First-principles data

Formula; Space group; Case; expt.; Functional; Remark; Ionization potential [eV]
InAlN2; P3m1; (11-20) surface, 10.0 Å film; -; HSE; -; 5.96
2H-tungsten ditelluride; -; two-dimensional structure, N = 2 layers; -; r²SCAN; -; 4.75
zinc-blende ZnTe; -; (110) surface plane, 13.1 Å thick; ionisation energy = 5.76 eV ((110) face); HSE06@PBE; -; 5.68
ordered Zr0.5Ti0.5S3; No. 6; two-dimensional structure, 1-layer slab; -; PBE+D3(BJ); doubtful; 5.78
LaYO3; P-3m1; (11-20) surface, 7.6 Å film; -; GGA-PBEsol; -; 4.13
BO4Sb; No. 82; (100) surface plane, 9.6 Å thick; -; rSCAN; -; 6.97
Al4PAs3; Cm; (010) surface, 7.9 Å film; -; GGA-PBEsol; -; 5.61
chalcopyrite magnesium silicon nitride; No. 122; (110) surface plane, 6.5 Å thick; -; AM05; -; 5.18
Ga3AlN4; Cm; (010) surface, 6.3 Å film; -; GGA-PBE; -; 5.81
MoS3SeW; No. 8; two-dimensional structure, N = 3 layers; -; PBE+D3(BJ); doubtful; 5.61
AgCuLi4Sb2; No. 160; (11-20) surface plane, 11.5 Å thick; -; PBE0+D3(BJ)-ATM; -; 4.11
1T-hafnium diselenide; -; two-dimensional structure, N = 2 layers; -; DFT-LDA; -; 5.69
Al3As3In2P2; No. 160; (11-20) surface plane, 8.2 Å thick; -; GGA-PBE; -; 5.31
ordered InP0.75As0.25; No. 8; (010) surface plane, 4.2 Å thick; -; HSE06@PBE; -; 5.92
Mg2S3Se3SnZn3; No. 157; (10-10) surface plane, 18.1 Å thick; -; r²SCAN+D3(BJ)-ATM; -; 4.98
m-zirconia; -; (010) surface plane, 5.2 Å thick; -; DFT-LDA; -; 4.16
rock-salt potassium iodide; -; (001) surface plane, 10.5 Å thick; KI (Fm-3m): ionisation energy = 7.19 eV (photoelectric threshold); SCAN; -; 5.95
ordered Sc0.5In0.5N; No. 12; (010) surface plane, 6.5 Å thick; -; GGA-PBEsol; -; 4.40
B1 rubidium chloride; -; (001) surface plane, 6.5 Å thick; -; GGA-PBE; -; 5.96
ordered GaAs0.5Sb0.5; No. 156; (11-20) surface plane, 8.4 Å thick; -; HSEsol; -; 5.37
Al4GeO8; No. 12; (001) surface plane, 7.6 Å thick; -; GGA-PBE; -; 6.58
Hg2ZnTe3; Imm2; (010) surface, 20.6 Å film; -; r²SCAN; -; 5.16
niobium pentoxide; No. 59; (010) surface plane, 19.5 Å thick; Nb2O5 (phase not stated): ionisation energy = 7.79 eV; r²SCAN; -; 6.07
chromium triiodide; No. 151; two-dimensional structure, N = 2 layers; -; DFT-LDA; -; 5.82